Calculated properties

[r2SCAN] Pt5Ag3 (Cmmm), Li substituting for Ag (next to 2 Ag and 10 Pt), 8.33% Li: average DOS within approximately ±0.4 eV of the Fermi level = 0.767 states/eV per atom
[rev-vdW-DF2] Hf₅Si₃ (#193), In at the Hf position (15-fold site), 1 out of 20 (remark: doubtful: it includes the strain energy of another functional's geometry): substitutional energy = 2.17 eV
[PET-OMAD-S+D3(BJ) (machine-learned potential)] ordered Hf₀.₅Zr₀.₅SnS₄ (#12), Se at the S position (next to 1 Hf, 1 Sn and 1 Zr), 1 out of 16: substitutional energy = 0.51 eV
[PBEsol] GaAlSb2 (Pmn21), (100) surface, 17.3 Å film: EA = 3.97 eV
[MS0] TaBa₂Li₃N₄ (#15): effective mass of electrons = 0.95 m_0
[r2SCAN] Pd₃Mg₂Si (#166), Al at the Si position, 1 out of 4: substitutional energy = 0.03 eV
[HSE06] Mg5ZnO6 (Pmmm), Cl substituting for O (site 3 of 4), 1 in 24: computed largest spacing between adjacent energy levels near the Fermi level = 4.644 eV, computed occupied-unoccupied gap = 0.000 eV
[r2SCAN] Sr8Pd5Au (I-4), neutral Au-on-Pd antisite (site 2 of 2), 28-atom cell: average displacement of first-nearest-neighbor atoms away from the defect site = 0.035 Å, maximum host-atom displacement Δr_max = 0.059 Å
[r2SCAN] GaIn₂BP₄ (#6): a-axis length = 6.675 Å, cell parameter along the b axis = 3.863 Å, cell length c = 6.776 Å
[BLYP] Ir₅Ta(100) (#65), thickness t = 3.9 Å: average DOS within approximately ±0.2 eV of the Fermi level = 1.503 states/eV per atom
[HSEsol] CdCa₂As₂(110) (#36), thickness t = 12.4 Å: computed Eg = 1.23 eV; vs measured: bulk CdCa2As2 (Cmc21): band gap 1.0 eV (UV/vis absorption)
[r2SCAN] SrPd3CuB (P6/mmm), neutral B vacancy, 36-atom cell: average DOS within approximately ±0.4 eV of the Fermi level = 0.269 states/eV per atom
[PBEsol] ZnPd₂Y₃(101̄0) (#164), thickness t = 8.5 Å: surface formation energy = 1.22 J m⁻²
[PBEsol] Sn₂Ga₃Au₈ (#12), Ge at the Ga position (8-fold site), 1 out of 6: average DOS within approximately ±0.4 eV of the Fermi level = 0.312 states/eV per atom
[PBEsol+DMFT] SnNiMn(112̄0) (#194), thickness t = 6.5 Å: largest persistent d-electron local moment in the paramagnet = 3.761 μ_B, maximum instantaneous local moment of a d shell = 3.860 μ_B
[HSE12s] Sr2MnO3F (P4/nmm), (100) surface, 5.7 Å film (remark: not the ground state; doubtful): computed Eg = 1.46 eV
[PBEsol] Pt₁₄CoV (#123), neutral Pt vacancy (site 2 of 5), 32 atoms/cell (remark: doubtful): total spin magnetic moment of the cell = 7.025 μ_B
[PET-OMAD-S (machine-learned potential)] SrCu2SnSb2 (P-3m1), Te substituting for Sb, 1 in 8: substitutional energy = -0.44 eV
[r2SCAN+rVV10] CaRuSn (P4/nmm), (100) surface, 9.0 Å film: E_vac − EF = 3.69 eV
[r2SCAN] Al₂Cu₂PtRhTi₂ (#115): a-axis length = 4.294 Å, cell length c = 6.093 Å
[r2SCAN] ZrKSe₂F (#11) (remark: doubtful): effective mass of electrons = 0.78 m_0
[MVS] PuCl3 (P63/m) (remark: doubtful): average DOS within approximately ±0.2 eV of the Fermi level = 1.200 states/eV per atom, spin polarization P close to the Fermi level = 100 %
[PBEsol] Cu₂Ti (#191), Nb at the Ti position, 1 out of 9: substitutional energy = 0.21 eV
[WC] Ag₃LiCl₄ (#121): effective mass of electrons = 0.38 m_0